{"compound": "hexagonal Ga3Sc5", "space_group": "P63/mcm", "expt.": "formation enthalpy = -475 kJ/mol (give or take 0.021, by high-temperature direct synthesis calorimetry)", "method": "r²SCANh", "formation energy from the elements [eV atom⁻¹]": -0.6}
{"compound": "trigonal Nb2Mn4O9", "space_group": "P-3c1", "expt.": "volume = 11.77 Å³/atom (diffraction)", "method": "r²SCAN+D4", "volume [Å^3/atom]": 11}
{"compound": "orthorhombic HgBaS2", "space_group": "Pmc21", "expt.": "a = 4.217, b = 14.409, c = 7.335 Å (296 K, diffraction, on the paper's own axes)", "method": "MS2", "length of lattice vector a [Å]": 4.247, "unit-cell edge length b [Å]": 14.386, "cell parameter along the c axis [Å]": 7.358}
{"compound": "half-Heusler titanium cobalt antimonide", "space_group": "F-43m", "method": "DFT (r2SCAN)", "energy of cohesion [eV atom⁻¹]": 4.64}